Simulation summary

| compound | symmetry | system | theory | remark | net magnetic moment [μB per atom] | experiment |
|---|---|---|---|---|---|---|
| Au1 Ni2 S4 V1 | P-42m | in the AgNi2VS4 lattice | PBEsol | - | 0.17 | - |
| Cd1 Mg1 Mn4 S2 Se4 | P1 | in the MgCdZn4S2Se4 lattice | r2SCAN | - | 1.67 | - |
| Co2 In3 Ni1 | P4/mmm | - | MS1 | - | 0.36 | - |
| TiWCoCu | Pm | - | EV93 | - | 0.16 | - |
| Ag1 Br6 Cu1 Ir1 | R3 | (0001) in-plane biaxial strain of -2.4% | optPBE-vdW | doubtful: the smearing may have much effect on the result | 0.10 | - |
| Fe1 Ir3 | Pm-3m | under uniaxial strain of +1.6% in the [001] direction | PBEsol | - | 0.00 | - |
| CmPt2 | Fd-3m | - | r2SCAN | - | 2.35 | - |
| TaCo | R-3m | - | LDA | - | 0.31 | - |
| Ni1 O4 V1 | Imma | (001) in-plane biaxial strain of +1.2% | r2SCAN | - | 0.17 | - |
| L10 FePt | P4/mmm | - | HSE06 | - | 1.81 | net moment = 1.7 μB/atom |
| Be5 Fe1 | F-43m | - | WC | - | 0.23 | - |
| Fe1 Mg1 Pd1 Pt1 | Pmmm | - | PBEsol | - | 0.87 | - |